First-principles data

* orthorhombic V₂Al (Cmcm, orthorhombic), (010)-plane biaxial strain: +2%: HSE06 volume 13.9 Å³ per atom
* Ag2ZnAsS4 (I-42m): HSE06 E_form -0.23 eV atom⁻¹
* orthorhombic CSi₅ (Cmc2₁, orthorhombic): GGA-PBEsol E_form 0.27 eV atom⁻¹
* trigonal ordered In₀.₂₅Ga₀.₇₅Te₀.₇₅Se₀.₂₅ (P3m1, trigonal): DSH computed E_gap 1.39 eV
* trigonal In₂ZrF₆ (P3̄m1, trigonal), (0001)-plane biaxial strain: -1.2%: optB88-vdW E_strain 0.811 meV per atom, avg. in-plane stress (+ = tension) -0.670 GPa
* RbNaAg4Au2S4 (C2/m): SevenNet-l3i5 (machine-learned potential) E_form -0.37 eV atom⁻¹
* Zr2N (R-3m): PET-OMat-S (machine-learned potential) (remark: without LO-TO splitting) ω_max(Γ) 507 1/cm
* tetragonal LaAg₂GeSi (I4mm, tetragonal), (001)-plane biaxial strain: +1.2%: HSE06 DOS within ~0.2 eV of EF 0.217 states/eV per atom, E_strain 3.003 meV per atom, avg. in-plane stress (+ = tension) 1.765 GPa
* monoclinic Ga₄AlAs₃N₂ (C2, monoclinic): PET-OMat-S+D3(BJ) (machine-learned potential) compression modulus 97 GPa
* Ti3Ru4Cu (R-3m): PET-MAD-S 1.6 (machine-learned potential) wavenumber of the lowest-lying optical phonon at the Brillouin zone centre (negative if imaginary) 129.8 1/cm
* orthorhombic TiMoPtCu (Pmmm, orthorhombic): r²SCAN volumetric mass density 11.61 g/cc, mean distance to the closest neighbouring atom 2.688 Å, a 3.710 Å, length of lattice vector b 3.889 Å, unit cell dimension c 3.988 Å, mean bond length between the Mo site and its 12 nearest neighbours 2.732 Å
* monoclinic HgSnSTe (C2/m, monoclinic): LDA DOS within ~0.2 eV of EF 0.234 states/eV per atom
* tetragonal ordered Mg₁.₅Cd₁.₅Pt₂Au (I4/mmm, tetragonal): rev-vdW-DF2 (remark: doubtful: it includes the strain energy of another functional's geometry) E_form -0.52 eV atom⁻¹
* monoclinic TlNaCdO₂ (C2/m, monoclinic): GGA-PBEsol E_form -0.91 eV atom⁻¹
* Ruddlesden-Popper Ba₂SnO₄ (I4/mmm, tetragonal): rigid-ion Morse (force field) volume 16.4 Å³ per atom; vs observed: volume = 16.17 Å³/atom (diffraction)
* tetragonal B₂PAs (P4̄m2, tetragonal): RPA@r²SCAN E_form -0.32 eV atom⁻¹
* orthorhombic MoNi₂ (Cmcm, orthorhombic): GGA-PBEsol compression modulus 262 GPa
* ZrVAg (P4/nmm), at 7.5 GPa: HSE06 DOS within ~0.2 eV of EF 0.586 states/eV per atom
* orthorhombic Sc₂HfPt₃ (Immm, orthorhombic): HSE06 computed E_gap 0.00 eV
* CsZn2BO3Cl2 (R32), -1.5% biaxial strain in the (0001) plane: HSE06 computed E_gap 5.50 eV
* cubic Fe₇Pt (Im3̄m, cubic), constrained to the Fe₇Ni lattice: r²SCAN DOS within ~0.2 eV of EF 0.315 states/eV per atom, spin polarisation in the vicinity of the Fermi level -23.47 %, max. atomic spin moment ms 2.872 μ_B
* trigonal ordered Ti₁.₅Zr₀.₅CAs (P3m1, trigonal): r²SCAN volume 14.1 Å³ per atom
* tetragonal WRu₂Ir (P4/mmm, tetragonal): SevenNet-0 (machine-learned potential) E_form -0.21 eV atom⁻¹
* monoclinic ordered CdSe₀.₂₅Te₀.₇₅ (Pm, monoclinic), (001)-plane biaxial strain: -0.5%: PET-OMAD-S (machine-learned potential) wavenumber of the lowest-lying optical phonon at the Brillouin zone centre (negative if imaginary) 25.33 1/cm
* monoclinic HfZr₂Ti₆CN₂ (Cm, monoclinic): r²SCAN DOS within ~0.4 eV of EF 0.631 states/eV per atom, ω_max(Γ) of the simulation cell 655.6 1/cm, enthalpy of mixing ΔH_mix from the C2/m end members Zr₃Ti₆CN₂ and Hf₃Ti₆CN₂ -0.694 meV per atom
* hexagonal LaHgSi (P6₃/mmc, hexagonal): WC DOS within ~0.2 eV of EF 0.671 states/eV per atom
* tetragonal GaBP₂ (P4̄m2, tetragonal), uniaxial [100] strain of +0.8%: HSE06 computed E_gap 1.21 eV
* tetragonal ordered CuGa₀.₅Al₀.₅S₂ (I4̄, tetragonal): HSE06 computed smallest direct gap 2.630 eV
* orthorhombic BaSrCaAs₂ (Cmc2₁, orthorhombic): GGA-PBEsol aggregate shear-wave velocity VS 2.045 km s⁻¹, Debye temperature from elastic constants 212.2 K
* monoclinic ordered Hg₀.₇₅Zn₀.₂₅Se₀.₂₅S₀.₅Te₀.₂₅ (Cm, monoclinic): GGA-PBEsol volume 26.6 Å³ per atom
* monoclinic Pt₃Ag (C2/m, monoclinic): r²SCAN+D3(BJ) DOS within ~0.4 eV of EF 1.021 states/eV per atom
* tetragonal LaYIn₂Sc₄Te₄ (I4mm, tetragonal): AM05 (remark: doubtful: the cell and its end members may not have kept one structure) enthalpy of mixing ΔH_mix from the P4mm end members YInSc₂Te₂ and LaInSc₂Te₂ 2.642 meV per atom